Simulation summary

formula & space group & case & theory & remark & result & experiment \\
\hline
intermetallic LiYPtPb & F4̄3m, no. 216 & - & r²SCAN & - & enthalpy of formation -0.9 eV per atom & - \\
Mo₃SSe₄Te & Cm, no. 8 & - & r2SCAN+D3(BJ) & - & minimum optical phonon frequency ω_min at the Γ point (imaginary modes negative) 87.69 cm-1 & - \\
Ba₂CaB₂Se₄O₂ & P1̄, no. 2 & - & PBEsol & - & volume per atom 23 Å³ per atom & - \\
TaV3Mo4 & Pmmm & - & r²SCAN & - & bulk resistivity at room temperature 7 micro-ohm cm & - \\
zinc hafnium nitride (ZnHfN₂) & I4̄2d, no. 122 & - & QSGW & - & theoretical smallest direct gap 4.324 eV & - \\
intermetallic MgHf₂Pt₂ & Immm, no. 71 & - & r²SCAN & - & electron-phonon coupling strength λ 0.593; mean free path of electrons at 300 K 4.968 nm & - \\
AlInGaBSb₃As & Pm, no. 6 & - & PBEsol & - & enthalpy of formation 0.1 eV per atom & - \\
CuPtF6 & R-3 & -1% uniaxial strain along [0001] & SevenNet-0 (machine-learned potential) & - & minimum optical phonon frequency ω_min at the Γ point (imaginary modes negative) 96.99 cm-1 & - \\
InGa₃P₃Sb & R3m, no. 160 & +0.5% biaxial strain in the (0001) plane & GFN1-xTB (tight binding) & - & E_strain 0.512 meV atom⁻¹; mean in-plane stress σ∥ (positive = tensile) 0.657 GPa & - \\
strontium niobium oxide (SrNbO₃) & P4/mbm, no. 127 & - & HSE06 & - & theoretical band gap 0.0 eV & - \\
gallium aluminum telluride (GaAl₂Te₃) & C2/m, no. 12 & - & rVV10 & - & bulk modulus K 24 GPa & - \\
LaCoBN & P4/nmm, no. 129 & - & r²SCAN & doubtful: the average over energy may be far from the value at the Fermi level itself, and can even change the other way & electronic DOS in a window of about ±0.2 eV centered on the Fermi energy 0.220 states/eV per atom & - \\
AuGeAs & R3m, no. 160 & - & PBEsol & doubtful & average high-frequency dielectric constant 14.05; long-wavelength index of refraction (isotropic average) 3.749 & - \\
intermetallic NiRhAl₂ & I4̄m2, no. 119 & - & rVV10 & - & enthalpy of formation -0.7 eV per atom & - \\
TiMoHfC3 & P3m1 & - & MS-B86bl & - & electronic DOS in a window of about ±0.4 eV centered on the Fermi energy 0.354 states/eV per atom & - \\
nickel monoboride (NiB) & Cmcm, no. 63 & -3% uniaxial strain along [010] & MACE-MPA-0 (machine-learned potential) & - & E_strain 8.704 meV atom⁻¹; axial stress under uniaxial loading (tensile positive) -11.88 GPa & - \\
barium platinum oxide (Ba₂PtO₄) & Pbam, no. 55 & - & HSE06 & - & enthalpy of formation -1.7 eV per atom & - \\
AlIn₃SbAs₃ & Pm, no. 6 & - & r²SCAN & - & average distance from the In site to its 4 nearest neighbors 2.693 Å & - \\
AuLi2PSe4 & I-42m & - & HSEsol & - & volume per atom 22 Å³ per atom & - \\
intermetallic HfCuNiAl & F4̄3m, no. 216 & - & PBEsol & - & minimum optical phonon frequency ω_min at the Γ point (imaginary modes negative) 129.9 cm-1; electron-phonon coupling strength λ 0.380; mean free path of electrons at 300 K 5.737 nm & - \\
hafnium monosilicide (HfSi) & Cmcm, no. 63 & - & r2SCAN+rVV10 & - & electronic DOS in a window of about ±0.2 eV centered on the Fermi energy 0.248 states/eV per atom & - \\
ScNbO4 & C2/c & - & PET-OMat-S (machine-learned potential) & - & minimum optical phonon frequency ω_min at the Γ point (imaginary modes negative) 118.2 cm-1; lattice thermal conductivity (κxx + κyy + κzz)/3 at 300 K 3.079 W/mK; direction-averaged lattice contribution to the thermal conductivity at 300 K with every element isotopically pure 3.080 W/mK & - \\
intermetallic Au₅Ag & P6̄2m, no. 189 & +0.75% shear strain between [0001] and [11-20] & r2SCAN+SOC & - & electronic DOS in a window of about ±0.2 eV centered on the Fermi energy 0.286 states/eV per atom & - \\
gamma-Ge3N4 & Fd-3m & - & r²SCAN & without LO-TO splitting & ω_max(Γ) 851 cm-1 & highest zone-centre phonon = 854 cm⁻¹ (polycrystal, Raman) \\